compound & symmetry & system & experimental value & functional & remark & largest local magnetic moment (spin contribution) [Bohr magnetons] \\
\hline
CaMgS$_{2}$ & - & (001) film, ca. 8 Å thick, in the ordered crystal's own setting, outermost Mg sites occupied by Mn & - & PBEsol & - & 4.237 \\
Y$_{2}$MnS$_{4}$ & Cmc2$_{1}$ & - & - & GAM & not the ground state & 4.467 \\
distrontium stannate (Sr$_{2}$SnO$_{4}$) & P4$_{2}$/ncm & Mo on the Sn site, 1 in every 4 substituted & - & EV93 & doubtful: differences from other cells or methods may come from unequal k-meshes, smearings or other settings & 1.624 \\
inverse trirutile Cr$_{2}$TeO$_{6}$ & - & - & ordered moment 2.45 μB (powder, for Cr, 4.2 K, neutron diffraction) & MGGAC & - & 2.859 \\
KLiMnCl6 & P312 & - & - & PBEsol & - & 2.762 \\
InCrBF$_{6}$ & P1 & - & - & optB86b-vdW & - & 3.640 \\
rock-salt stannous telluride & - & Re on the Sn site, 1 in every 16 substituted & - & Hartree-Fock & - & 1.323 \\
Sr$_{3}$CoPtO$_{6}$ & R-3c & - & - & r²SCAN+rVV10 & - & 2.604 \\
ditantalum pentoxide (Ta$_{2}$O$_{5}$) & Cmmm & Ru on the Ta site, 1 in every 8 substituted & - & MGGAC & doubtful: differences from other cells or methods may come from unequal k-meshes, smearings or other settings & 2.026 \\
GdCuOSe & P4/nmm & - & - & TASK & - & 6.747 \\
CaCoF$_{4}$ & I4$_{1}$/a & (001) face, slab thickness = 10.9 Å & - & r²SCAN+rVV10 & - & 2.639 \\
protactinium(IV) chloride (PaCl$_{4}$) & I4$_{1}$/amd & (001) face, slab thickness = 11.2 Å & - & PBEsol & - & 0.981 \\
Ba3IrO6 & C2/m & - & - & revTPSS & - & 1.595 \\
MnFe2F8 & I-42m & (101) surface, 8.7 Å film & - & r2SCAN & not the ground state & 4.361 \\
BaRuTeO$_{6}$ & P312 & - & - & LDA & - & 1.394 \\
Cs$_{2}$NaTiCl$_{6}$ & - & (110) film, roughly 11 Å in thickness, outermost Cl sites occupied by Br & - & HSE06 & - & 0.881 \\
SmRhO$_{3}$ & Pnma & (100) face, slab thickness = 5.7 Å & - & HSE06 & - & 4.906 \\
cubic La2O3 & Ia-3 & W substituting for La (site 1 of 2), 1 in 16 & - & PBEsol & doubtful: differences from other cells or methods may come from unequal k-meshes, smearings or other settings & 1.427 \\
MoGe11N16 & P2/m & - & - & MS0 & - & 1.606 \\
Mg$_{5}$MnS$_{6}$ & C2/m & - & - & r²SCAN+rVV10 & - & 4.504 \\
GdH$_{2}$O$_{2}$Cl & P2$_{1}$/m & - & - & r²SCAN-L & - & 6.757 \\
Cr$_{2}$CoGaO$_{6}$ & R3 & - & - & WC & - & 2.733 \\
K2MgC2O6 & R-3m & neutral H interstitial, 33-atom cell & - & PBEsol & doubtful: the result may have an error that comes from the set-up or the analysis & 0.235 \\
alpha-quartz germanium(IV) oxide & P3$_{1}$21 & Mo on the Ge site, 1 in every 9 substituted & - & HSE06 & doubtful: differences from other cells or methods may come from unequal k-meshes, smearings or other settings & 1.129 \\